zircon-type TmPO₄ | HSEsol | formation energy: -3.31 eV per atom; vs observed: formation enthalpy -1965 kJ/mol (powder, 298.15 K, oxide-melt solution calorimetry)
C15 Zn₂Hf (Fd3̄m) | revPBE | formation energy: -0.20 eV per atom
monoclinic As₂Te₃ | MS2 | formation energy: -0.01 eV per atom; vs observed: formation enthalpy -9 kcal/mol, or -0.078 eV/atom (298 K)
FeSi-type RuGe | DFT (LDA) | volume: 13.8 Å³ per atom